Computed values

At the HSE06 level, ScAlTe2 (P-6m2) (2 + 2 superlattice) shows a V/N of 27.0 A^3/atom.

At the r2SCAN level, MgZnO2 (P3m1) (1 + 1 superlattice) shows a V/N of 11.8 A^3/atom.

At the HSE06 level, tetragonal InAlPt (P4/mmm) (2 + 2 superlattice) shows a V/N of 19.5 A^3/atom.

At the r2SCAN level, tetragonal GaInCu₂Ag₂Sc₂ (P4̄m2) (1 + 1 superlattice) shows a V/N of 16.9 A^3/atom.

At the PBEsol level, monoclinic Zn₆CuGaTi₄ (P2/m) (1 + 1 superlattice) shows a V/N of 14.3 A^3/atom.

At the SevenNet-l3i5 (machine-learned potential) level, tetragonal Cu₂AuNiPt₂Fe₂ (P4̄m2) (2 + 2 superlattice) shows a V/N of 13.7 A^3/atom.

According to r2SCAN, alpha-tungsten has a V/N of 15.9 A^3/atom. As measured, it has a volume of 15.85 Å³/atom (diffraction).

At the MACE-MPA-0 (machine-learned potential) level, tetragonal NiCuRh₈ (P4/nmm) (2 + 2 superlattice) shows a V/N of 13.7 A^3/atom.